First-principles data

cristobalite-like germanium diselenide (I4̄2d, tetragonal)
functional: DFT-PBEsol
unit-cell parameter a: 5.761 Å
lattice parameter c: 9.642 Å
ρ: 4.785 g/cm³
mean nearest-neighbour (NN) spacing: 2.378 Å
closest atom–atom distance: 2.378 Å
lab value: a = 5.731, c = 9.691 Å (powder X-ray diffraction); GeSe2 (amorphous): density 4.16 g/cm³ (293 K)

Ge3 Si1 (P4̄m2, tetragonal)
functional: AM05
remark: doubtful: it includes the strain energy of another functional's geometry
formation enthalpy: 0.02 eV per atom

Ge1 Ni2 Si1(100) surface (Pmn2₁, orthorhombic), 10.1 Å film
functional: DFT-PBE
electronic density of states near the Fermi level (within about 0.2 eV): 0.383 states/eV per atom

Si2CGe (Cm), neutral Si-on-C antisite, under +2% of biaxial strain in the (10-10) plane (on the ordered crystal's own axes), 32-atom cell
functional: DFT-PBE
electronic density of states near the Fermi level (within about 0.4 eV): 0.191 states/eV per atom

Hf1 Pt1 S4 (P2/m, monoclinic), two-dimensional crystal, 2 layers
functional: PBE+D3(BJ)
remark: doubtful: the cells may differ in a second way, such as a distortion that only some of them made, so their differences needn't come from the stated change
cleavage energy Ecl: 0.34 J/m2

C5 Ge1 Si6 (P31m, trigonal), Pb incorporated on the Si sublattice (site 3 of 3), 1 in 18
functional: DFT-r2SCAN
calculated largest gap near EF: 1.516 eV
calculated HOMO-LUMO gap: 1.516 eV

Al3 Ga2 In1 P6 (Cm, monoclinic)
functional: DFT-PBEsol
formation enthalpy: -0.44 eV per atom

Cd2 Mg1 S2 Se2 Zn1 (Fmm2, orthorhombic)
functional: DFT-PBE
formation enthalpy: -0.82 eV per atom

B2 ScAg (Pm3̄m, cubic)
functional: DFT-PBE
unit-cell parameter a: 3.435 Å
ρ: 6.262 g/cm³
mean nearest-neighbour (NN) spacing: 2.975 Å
closest atom–atom distance: 2.975 Å
lab value: a = 3.412 Å (CsCl type, 298 K)

MoTaS4 (P-6m2), neutral Cu interstitial, 24-atom cell, from the pure elements
functional: PET-OMat-S (machine-learned potential)
remark: doubtful: it includes the strain energy of another functional's geometry
E_form: 0.06 eV

C2 Si1 Ta1 (P3m1, trigonal), neutral vacant C site (next to 4 Ta), 32-atom cell
functional: DFT-PBE
mean outward relaxation of the nearest neighbours around the defect: -0.195 Å
maximum host-atom displacement: 0.271 Å

Ti2SiO6 (C2)
functional: revPBE
remark: doubtful: it includes the strain energy of another functional's geometry
enthalpy of mixing ΔH_mix from the P3221 end members SiO₂ and TiO₂: -0.504 meV per atom

ZrSnGeSiO8 (P-1)
functional: DFT-PBEsol
atomic volume: 10.4 Å3/atom

tetragonal STO (I4/mcm, tetragonal)
functional: DFT-HSE06
calculated band-gap energy: 3.37 eV
lab value: band gap 3.26 eV (perovskite, single crystal, 3 K, optical absorption)

gallium(II) selenide, two-dimensional crystal
functional: DFT-PBEsol
calculated band-gap energy: 2.10 eV

C1 Hf1 N1 Zr1 (R3m, rhombohedral), neutral vacant C site, 28-atom cell
functional: DFT-PBE
electronic density of states near the Fermi level (within about 0.4 eV): 0.266 states/eV per atom

In1 N5 Sc4(010) surface (Immm, orthorhombic), 9.0 Å film
functional: DFT-r2SCAN
calculated band-gap energy: 1.13 eV

Pd1 Pt1 Se4 (P2/m, monoclinic), neutral vacant Pt site, 24-atom cell, from the pure elements
functional: optB88-vdW
remark: doubtful: it includes the strain energy of another functional's geometry
E_form: 2.29 eV

WV3S4Te4 (P3m1)
functional: DFT-PBE
electronic density of states near the Fermi level (within about 0.4 eV): 0.529 states/eV per atom
spin polarisation in the vicinity of the Fermi level: -27.65 %
largest local magnetic moment (spin contribution): 0.852 μ_B

S3 Se2 Zn5 (I4̄m2, tetragonal), Ga incorporated on the Zn sublattice (next to 4 S), 1 in 25
functional: MACE-MPA-0 (machine-learned potential)
energy of substitution: 0.61 eV

K1 Li1 Nb2 O6 (R3, rhombohedral)
functional: HSE06@PBE
calculated band-gap energy: 4.47 eV

Ge1 Mo1 Si5 W2 (Cm, monoclinic)
functional: r²SCAN+SOC
remark: doubtful: it includes the strain energy of another functional's geometry
formation enthalpy: -0.26 eV per atom

Al3 B1 P4 (P4̄3m, cubic)
functional: DFT-r2SCAN
remark: doubtful: it includes the strain energy of another functional's geometry
enthalpy of mixing ΔH_mix from the F4̄3m end members AlP and BP: 171.8 meV per atom

BaHfS3 (P3m1), (11-20) surface, 6.7 Å film
functional: DFT-PBEsol
calculated min. direct gap: 2.011 eV

Pb1 S1 Se1 Sn1(112̄0) surface (R3m, rhombohedral), 6.3 Å film
functional: rVV10
electron affinity χ: 4.14 eV

NbMoV2S8 (Pmmm)
functional: DFT-PBE
formation enthalpy: -0.69 eV per atom

2H-aluminum nitride(112̄0) surface, 9.4 Å film
functional: DFT-HSE06
VBM depth below vacuum: 6.68 eV
lab value: AlN (P63mc): ionisation energy 9.5 eV (air-exposed epitaxial film, unchanged after sputter and anneal, synchrotron ARUPS)

Al1 Ga1 In2 N4 (Pm, monoclinic), neutral vacant N site (next to 1 Al, 2 Ga and 1 In), 32-atom cell, from the pure elements
functional: DFT-PBE
E_form: 2.83 eV

As3 Ga1 In4 Sb2 (Cm, monoclinic)
functional: DFT-r2SCAN
enthalpy of mixing ΔH_mix from the Imm2 end members In₄GaAs₅ and In₄GaSb₅: 24.50 meV per atom

IrO2 (Pa-3), P substituting for O, 12.5% P
functional: MS2
remark: doubtful
electronic density of states near the Fermi level (within about 0.4 eV): 0.465 states/eV per atom

Al3 In3 O12 Sc2 (R3, rhombohedral)
functional: DFT-PBE
remark: doubtful: it includes the strain energy of another functional's geometry
formation enthalpy: -2.49 eV per atom

cubic zirconium dioxide
functional: DFT-PBEsol
calculated largest gap near EF: 3.249 eV
calculated HOMO-LUMO gap: 3.249 eV
lab value: band gap 5.8 eV (cubic fluorite, indirect)